DFT results

| Crystal | Symmetry | System | Method | Remark | Result | lab value |
|---|---|---|---|---|---|---|
| orthorhombic GeSe | - | -1.5% biaxial strain in the (001) plane | PBEsol0 | - | computed band gap 1.94 eV | unstrained GeSe (orthorhombic, Pnma): band gap = 1.1 eV (indirect) |
| Sr6ZnGa | Cmmm | - | SevenNet-l3i5 (machine-learned potential) | without LO-TO splitting | highest zone-center phonon frequency 113 cm-1 | - |
| In2Si2O7 | C2/m | -4.5% biaxial strain in the (010) plane | HSE06 hybrid DFT | - | mean electron effective mass 0.39 m_e | - |
| Cs2Li2RhO4 | Immm | +3% biaxial strain in the (001) plane, other dimensions held | PET-OMat-S (machine-learned potential) | - | energy relative to the unstrained cell 11.39 meV/atom; mean in-plane stress, positive in tension 3.408 GPa | - |
| scheelite-type ScVO4 | I41/a | -2.4% uniaxial strain along [110] | PET-OMat-S (machine-learned potential) | - | volume 10.8 Å³/atom | unstrained ScVO4 (I41/amd): volume = 11.72 Å³/atom (diffraction) |
| Cr3Hf4 | I4/mmm | - | PET-OMat-S (machine-learned potential) | - | lowest optical phonon at the zone centre (negative if imaginary) 36.24 cm⁻¹ | - |
| HfGeSeTe3 | Cmc2_1 | - | PET-OMat-S+D3(BJ) (machine-learned potential) | - | bulk modulus 37 GPa | - |
| CrIBr2 | C2 | spins alternating (100) planes | r2SCAN meta-GGA | doubtful: it includes the strain energy of another functional's geometry | energy relative to the ferromagnetic start 15.28 meV per Cr atom | - |
| W2Si | P-31m | - | DFT-LDA | - | reflectance at 589 nm 52.44 %; refractive index at 589 nm 4.824; extinction coefficient at 589 nm 2.580; refractive index at 193 nm 1.460; extinction coefficient at 193 nm 2.666 | - |
| Co2FeNiS6 | R3 | +0.75% uniaxial strain along [0001] | DFT (PBEsol) | - | computed band gap 0.00 eV | - |
| MgZn3Se3Te | R3m | - | SOGGA | - | mean electron effective mass 0.10 m_e | - |
| HfGeO4 | Cmmm | - | HSE06+BSE | - | reflectance at 589 nm 12.68 %; refractive index at 589 nm 2.106 | - |
| VRh3 | Pm-3m | +2.4% biaxial strain in the (111) plane, other dimensions held | TPSS | - | density of states within about 0.2 eV of the Fermi level 0.637 states/eV per atom; mean Fermi velocity 4.576 10⁵ m/s; energy relative to the unstrained cell 30.30 meV/atom; mean in-plane stress, positive in tension 14.38 GPa | - |
| La3Pd4Cu4 | Immm | - | DFT (PBEsol) | - | bulk modulus 100 GPa | - |
| LuGaSn2 | P4/nmm | - | r²SCAN-L | - | density of states within about 0.2 eV of the Fermi level 0.396 states/eV per atom | - |
| Hg5ZnS2Te4 | Cm | - | Stillinger-Weber (force field) | without LO-TO splitting | highest zone-center phonon frequency 390 cm-1 | - |
| beta-MoB | Cmcm | - | PBEsol+DMFT | - | largest lasting moment of a d shell in the paramagnet 0.046 μB; largest instantaneous moment of a d shell 1.717 μB; mass enhancement of the quasiparticles 1.087 | - |
| YAl6BN8 | P3m1 | - | PET-OMat-S (machine-learned potential) | - | lowest optical phonon at the zone centre (negative if imaginary) 22.52 cm⁻¹ | - |
| BeCP2 | I-42d | - | LAK | - | computed smallest direct gap 1.289 eV | - |
| Ni4Pt4Cu | I4/mmm | -3% biaxial strain in the (110) plane | DFT (PBEsol) | - | density of states within about 0.2 eV of the Fermi level 1.602 states/eV per atom; spin polarisation near the Fermi level -50.22 %; largest spin moment on one atom 0.614 μB; energy relative to the unstrained cell 20.09 meV/atom; mean in-plane stress, positive in tension -8.967 GPa | - |
| Se2S | P1 | -1.2% biaxial strain in the (001) plane | rev-vdW-DF2 | - | mean electron effective mass 0.31 m_e | - |
| K6Fe2O5 | Cm | -0.8% uniaxial strain along [001] | r2SCAN meta-GGA | - | mean electron effective mass 0.93 m_e | - |
| CBr3F3Ge | C2/m | at 4 GPa | HSE06+D3 | - | longest distance from C to its first shell of neighbours 1.349 Å; change in volume -24.61 % | - |
| Mg3ZnO4 | R-3m | - | MACE-MPA-0 (machine-learned potential) | - | volume 9.8 Å³/atom | - |